Calculated properties

Task: estimate the DFT-PBEsol result for Ba4S3O [Pm-3m].
Answer: V/N 29.5 Å3/atom

Measurements on NaNCS (Pnma) find a volume of 19.36 Å³/atom (diffraction).
Task: estimate the DFT-r2SCAN result for NaNCS [R3m].
Answer: V/N 19.4 Å3/atom

Q: What does SevenNet-0 (machine-learned potential) give for Mo3Ag [Cmmm]?
A: The V/N is 16.2 Å3/atom.

As measured, unstrained ZnS (P63mc) has a volume of 19.81 Å³/atom (diffraction).
Q: What does PET-OMat-S+D3(BJ) (machine-learned potential) give for wurtzite ZnS (-2% biaxial strain in the (11-20) plane)?
A: The V/N is 19.1 Å3/atom.

Task: estimate the DFT-PBEsol result for AgAl3 [R-3m].
Answer: V/N 16.3 Å3/atom

As measured, unstrained CdF2 (Fm-3m) has a volume of 13.03 Å³/atom (diffraction).
Q: What does AM05 give for cubic CdF2 (-1.6% biaxial strain in the (001) plane)?
A: The V/N is 13.0 Å3/atom.

As measured, BaS (Fm-3m) has a volume of 32.58 Å³/atom (diffraction).
Task: estimate the rev-vdW-DF2 result for B1 BaS.
Answer: V/N 32.4 Å3/atom

Experiment gives KF (Fm-3m) a volume of 19.11 Å³/atom (diffraction).
Q: What does DFT-PBEsol give for KF [Fm-3m]?
A: The V/N is 18.7 Å3/atom.

In the lab, YSe (Fm-3m) shows a volume of 23.19 Å³/atom (diffraction).
Q: What does DFT (LDA) give for rock-salt YSe [Fm-3m]?
A: The V/N is 22.4 Å3/atom.

Task: estimate the SevenNet-0 (machine-learned potential) result for β-LiAl [Fd-3m].
Answer: V/N 16.1 Å3/atom

Q: What does PET-MAD-S 1.6 (machine-learned potential) give for Ru2Al3 [I4/mmm]?
A: The V/N is 13.6 Å3/atom.

Experimentally, ScS (Fm-3m) has a volume of 17.23 Å³/atom (diffraction).
Task: estimate the DFT-PBE result for rock-salt ScS [Fm-3m].
Answer: V/N 17.7 Å3/atom